Calculated properties

Ti2Co8CuNi in P-4m2, No. 115
functional: PBEsol
net magnetic moment μ: 0.8 μB per atom

BiMnO3 in Pnma, No. 62
functional: LDA
net magnetic moment μ: 0.8 μB per atom
measured: BiMnO3 (monoclinic perovskite, C2/c): saturation moment per atom 0.78 μB (ceramic, 5 K, magnetization)

Cs3CoH6 in Fm-3m
functional: PBEsol
remark: without LO-TO splitting
highest Γ-point phonon frequency: 1805 cm⁻¹

Hf4ZnC2Sb in P-6m2, No. 187, neutral vacancy on the hafnium sublattice (site 1 of 2), simulation box of 32 atoms
functional: r2SCAN
mean outward relaxation of the nearest neighbours around the defect: 0.127 Å
largest host-atom relaxation distance: 0.222 Å

Ba2CuBiO6 in I4/mmm, No. 139, neutral vacancy on the copper sublattice, simulation box of 40 atoms
functional: HSE06
calculated E_LUMO − E_HOMO: 0.000 eV
net spin magnetic moment per cell: 3 μB
largest single-site spin moment (m_max): 0.329 μB

Pt2CuGa in I4/mmm, No. 139, neutral copper-on-platinum antisite defect, simulation box of 32 atoms
functional: PBEsol
N(E) within ~0.4 eV of E_F: 0.261 states/eV per atom

Ga7PAs6 in R3m, No. 160, neutral gallium-on-arsenic antisite defect (site 6 of 6), 42-atom cell, chemical potentials of the pure elements
functional: LDA
remark: doubtful: it includes the strain energy of another functional's geometry
formation energy: 1.9 eV

Mn2AsSb in P-6m2
functional: r2SCAN
N(E) within ~0.4 eV of E_F: 0.465 states/eV per atom
spin polarisation near the Fermi level: 2.45 %
largest single-site spin moment (m_max): 3.337 μB

Zn8SeTe7 in Cm, neutral Zn vacancy (site 2 of 6), 32-atom cell
functional: r2SCAN
calculated maximum bandgap in the neighbourhood of the Fermi energy: 1.444 eV
calculated E_LUMO − E_HOMO: 0.000 eV

Mg4ZnIn5 in P4/mmm, No. 123
functional: PET-OMat-S (machine-learned potential)
remark: doubtful: it relaxed to a cell whose proportions differ from the given one's by over 8%
formation energy: -0.1 eV/atom

CoNi3Cu2, (0001) film, about 12 Å thick, with Pt for the outermost Ni
functional: MGGAC
remark: doubtful
spin polarisation near the Fermi level: -57.33 %

wurtzite InAs in P63mc, No. 186, chromium atom occupying an indium lattice site, 1 out of 18
functional: HSE06
remark: doubtful: it includes the strain energy of another functional's geometry
ΔE_sub: 1.4 eV

Mo2Re2S7Se in Pm, No. 6, neutral vacancy on the sulfur sublattice (site 1 of 7), 24-atom cell, chemical potentials of the pure elements
functional: r²SCAN+D3(BJ)
formation energy: 1.8 eV

RhPt(10-11) in R-3m, No. 166, 7.0 Å thick film
functional: r2SCAN
workfunction: 5.4 eV

L10 NiFe in P4/mmm, Li substituting for Fe, 1 in 16
functional: PBEsol+DMFT
largest lasting magnetic moment of any d shell in the paramagnetic regime: 2.321 μB
largest unscreened (instantaneous) d-shell local moment: 2.622 μB

Ag2CrGaF8(010) in Cmmm, No. 65, 7.6 Å thick film
functional: LDA
net magnetic moment μ: 0.2 μB per atom

CsNaPtAs2 in C2/c, No. 15, neutral vacancy on the cesium sublattice, 30-atom cell, chemical potentials of the pure elements
functional: SOGGA11
remark: doubtful: it includes the strain energy of another functional's geometry
formation energy: 0.5 eV

Cu2ZrS3(110) in C2/m, No. 12, 10.9 Å thick film
functional: HISS
calculated minimum vertical band gap: 2.112 eV

Co2Ni3Pt5Cu6 in P1, No. 1
functional: HSE06
net magnetic moment μ: 0.5 μB per atom

La2YScO6 in P21/c, No. 14
functional: r2SCAN
electron band mass: 1.61 m0

Zr2PdGe2 in C2/m, No. 12, neutral vacancy on the germanium sublattice (next to 1 Ge, 3 Pd and 5 Zr), 30-atom cell, chemical potentials of the pure elements
functional: r2SCAN
formation energy: 1.8 eV

FeCo3Ni2(11-20) in P3m1, No. 156, 4.9 Å thick film
functional: PBEsol
net magnetic moment μ: 1.5 μB per atom

ZrRhNiIn in F-43m, No. 216
functional: r2SCAN
lattice parameter a: 6.391 Å

Ba3Sc2O7 in I4/mmm, No. 139, neutral lithium at an interstitial site, 60-atom cell, chemical potentials of the pure elements
functional: r2SCAN
remark: doubtful: a missing or small moment may come from starting with too little spin, or none
formation energy: -2.4 eV